1. monoclinic PbNiF4 [C2/c]: r2SCAN+U calculated band gap 4.4 eV
2. orthorhombic WNiIr2 [Cmcm]: r²SCAN largest atomic moment 0.44 μB, magnetisation 0.16 T, size of the spin polarisation at Fermi level 27 %, lead of parallel spins over the best other order 10 meV per magnetic atom
3. NH4FeO2 [I-42d]: r²SCAN largest atomic moment 3.53 μB, magnetisation 0.00 T, lead of parallel spins over the best other order -441 meV per magnetic atom
4. orthorhombic YWN3 [P2_12_12_1]: r²SCAN net moment 0.0 μB per atom
5. NaLiMg3Sn2 [C2/m]: r²SCAN density 3.42 g/cm³, energy above competing phases 9 meV/atom, cohesive energy 2.34 eV/atom
6. trigonal Cs2Fe2V2O9 [P-3m1]: r2SCAN+U net moment 0.0 μB per atom
7. tetragonal MnRhIr [I4mm]: r²SCAN energy above competing phases 48 meV/atom, states at Fermi level 0.84 per eV per atom
8. orthorhombic Ba3GeTeS4 [Pnma]: HSEsol net moment 0.0 μB per atom
9. monoclinic SrFe2TeF4 [C2]: r2SCAN+U density 4.75 g/cm³, energy above competing phases 151 meV/atom
10. monoclinic Mg2AlSbN4 [Pc]: r2SCAN+rVV10 net moment 0.0 μB per atom
11. orthorhombic potassium dicyanamide (KC2N3) [Imm2]: HSE06 calculated band gap 5.2 eV
12. hexagonal calcium carbonate (CaCO3) [P6_322]: PET-MAD, harmonic (on a structure that the potential relaxed and DFT didn't) lowest optical phonon at Γ (negative if imaginary) by a learned potential 112 cm⁻¹, highest phonon at Γ without the LO shift by a learned potential 1419 cm⁻¹, lowest phonon among the waves that double the cell (negative if imaginary) by a learned potential 52 cm⁻¹, most imaginary phonon (negative, or 0 if there is none) by a learned potential 0 cm⁻¹, top of the phonon spectrum by a learned potential 1548 cm⁻¹, mean phonon frequency by a learned potential 538 cm⁻¹ [experiment: CaCO3 (Pnma): highest zone-centre phonon = 1575 cm⁻¹ (298 K, Raman spectroscopy)]